Computed values

We ran rVV10 on trigonal GaGe$_{2}$SbTe$_{5}$ (P3m1, #156) and found that its frequency of the lowest Γ-point optical mode (negative values denote imaginary frequencies) is -52.23 1/cm.

When monoclinic CdO$_{6}$Si$_{2}$Sn (C2/c, #15) is calculated with SevenNet-l3i5 (machine-learned potential), the frequency of the lowest Γ-point optical mode (negative values denote imaginary frequencies) is 58.33 1/cm.

When a sheet of CuI is calculated with LDA, the frequency of the lowest Γ-point optical mode (negative values denote imaginary frequencies) is 36.62 1/cm.

We ran PET-OMat-S (machine-learned potential) on cubic Co$_{3}$Ir (Pm$\bar{3}$m, #221) and found that its frequency of the lowest Γ-point optical mode (negative values denote imaginary frequencies) is 134.5 1/cm.

We ran MACE-MPA-0 (machine-learned potential) on monoclinic Ag$_{3}$Au$_{3}$Sn$_{2}$ (Pm, #6) and found that its frequency of the lowest Γ-point optical mode (negative values denote imaginary frequencies) is 30.88 1/cm.

We ran PET-OMat-S (machine-learned potential) on orthorhombic NiPdSn$_{2}$ (Pmc2$_{1}$, #26) and found that its frequency of the lowest Γ-point optical mode (negative values denote imaginary frequencies) is 74.23 1/cm.

When BaC2MgO6 (R-3m) is measured, the refractive index is 1.519 (at 589 nm, along c, 298 K, immersion). When rhombohedral BaC$_{2}$MgO$_{6}$ (R$\bar{3}$m, #166) is calculated with GGA-PBEsol, the frequency of the lowest Γ-point optical mode (negative values denote imaginary frequencies) is -81.05 1/cm, the average electronic part of the relative permittivity is 2.862, the isotropically averaged refractive index n(λ → ∞) is 1.692 and the optical birefringence (extraordinary minus ordinary) is -0.202.

We ran r²SCAN on 1H-CaAlSi (P-6m2) (+1% biaxial strain in the (0001) plane) and found that its frequency of the lowest Γ-point optical mode (negative values denote imaginary frequencies) is 121.9 1/cm.

We ran PBEsol+D4 on tetragonal AuKNa$_{2}$O$_{2}$ (I4mm, #107) and found that its frequency of the lowest Γ-point optical mode (negative values denote imaginary frequencies) is 98.73 1/cm.

We ran SevenNet-0 (machine-learned potential) on MgMnGe2N4 (Cm) and found that its frequency of the lowest Γ-point optical mode (negative values denote imaginary frequencies) is -156.3 1/cm.

When Cs2GeI6 (Fm-3m) is calculated with GGA-PBEsol, the frequency of the lowest Γ-point optical mode (negative values denote imaginary frequencies) is 22.09 1/cm.

We ran MACE-MPA-0 (machine-learned potential) on trigonal Au$_{3}$Cu$_{3}$SbSn$_{5}$ (P3m1, #156) and found that its frequency of the lowest Γ-point optical mode (negative values denote imaginary frequencies) is 27.51 1/cm.

When tetragonal AuLiO (I4/mmm, #139) is calculated with PBE+D3, the frequency of the lowest Γ-point optical mode (negative values denote imaginary frequencies) is 45.03 1/cm.

When tetragonal ordered Sc$_{0.5}$Al$_{0.5}$N (P4/mmm, #123) is calculated with PW91, the frequency of the lowest Γ-point optical mode (negative values denote imaginary frequencies) is 137.6 1/cm.

We ran LDA on trigonal Cd$_{2}$IP (P3m1, #156) (-1.6% equibiaxial strain in (0001)) and found that its frequency of the lowest Γ-point optical mode (negative values denote imaginary frequencies) is 27.41 1/cm.

We ran SevenNet-l3i5 (machine-learned potential) on tetragonal BaFe$_{2}$O$_{6}$Zr (P4/mmm, #123) and found that its frequency of the lowest Γ-point optical mode (negative values denote imaginary frequencies) is -259.4 1/cm.

When orthorhombic AlAs$_{2}$In$_{2}$Sb (Imm2, #44) is calculated with PET-OMat-S (machine-learned potential), the frequency of the lowest Γ-point optical mode (negative values denote imaginary frequencies) is 47.30 1/cm.

We ran PBE+D3(BJ) on MoSeTe (R3m) and found that its frequency of the lowest Γ-point optical mode (negative values denote imaginary frequencies) is 138.5 1/cm, its average electronic part of the relative permittivity is 16.81 and its isotropically averaged refractive index n(λ → ∞) is 4.100.

We ran vdW-DF-cx on AsGa (ε_[111] = +2%, uniaxial) and found that its frequency of the lowest Γ-point optical mode (negative values denote imaginary frequencies) is 250.8 1/cm.

We ran GGA-PBEsol on Al4PSb3 (Pmm2) (+1% biaxial strain in the (001) plane) and found that its frequency of the lowest Γ-point optical mode (negative values denote imaginary frequencies) is 58.33 1/cm.

We ran rev-vdW-DF2 on trigonal Al$_{2}$Ni (P$\bar{3}$m1, #164) (uniaxial [0001] strain of -2.4%, laterally clamped) and found that its frequency of the lowest Γ-point optical mode (negative values denote imaginary frequencies) is 180.1 1/cm.

We ran GGA-PBEsol on orthorhombic CCaGeS (Pmm2, #25) and found that its frequency of the lowest Γ-point optical mode (negative values denote imaginary frequencies) is 83.12 1/cm.

We ran LDA on orthorhombic InNa$_{3}$S$_{2}$ (Pmmm, #47) and found that its frequency of the lowest Γ-point optical mode (negative values denote imaginary frequencies) is -141.1 1/cm.

When K2PdCl4 (P4/mmm) (+1.5% biaxial strain in the (001) plane) is calculated with PET-OMAD-S+D3(BJ) (machine-learned potential), the frequency of the lowest Γ-point optical mode (negative values denote imaginary frequencies) is 89.94 1/cm.

When Sr2HfTiO6 (I4/m) is calculated with MACE-MPA-0+D3(BJ) (machine-learned potential), the frequency of the lowest Γ-point optical mode (negative values denote imaginary frequencies) is -37.12 1/cm.

We ran PET-MAD-S 1.6 (machine-learned potential) on tetragonal RuW (P4/mmm, #123) and found that its frequency of the lowest Γ-point optical mode (negative values denote imaginary frequencies) is 125.9 1/cm.

We ran GGA-PBEsol on orthorhombic B$_{4}$N$_{3}$P (Pmm2, #25) and found that its frequency of the lowest Γ-point optical mode (negative values denote imaginary frequencies) is 322.4 1/cm.

We ran PET-MAD-S 1.6 (machine-learned potential) on TiHfC2 (P63mc) and found that its frequency of the lowest Γ-point optical mode (negative values denote imaginary frequencies) is 88.12 1/cm.

We ran LDA on Zn2SeTe (P3m1) and found that its frequency of the lowest Γ-point optical mode (negative values denote imaginary frequencies) is 43.69 1/cm.

We ran MEAM (force field) on tetragonal CoFe$_{6}$Ni$_{5}$ (P4/mmm, #123) and found that its frequency of the lowest Γ-point optical mode (negative values denote imaginary frequencies) is 84.76 1/cm.

When rhombohedral ordered ZnS$_{0.5}$Te$_{0.5}$ (R3m, #160) (+1.6% equibiaxial strain in (0001)) is calculated with Stillinger-Weber (force field), the frequency of the lowest Γ-point optical mode (negative values denote imaginary frequencies) is 84.65 1/cm.

When Na2Li2OSe (R3m) is calculated with GGA-PBEsol, the frequency of the lowest Γ-point optical mode (negative values denote imaginary frequencies) is -83.90 1/cm and the average electronic part of the relative permittivity is 3.961.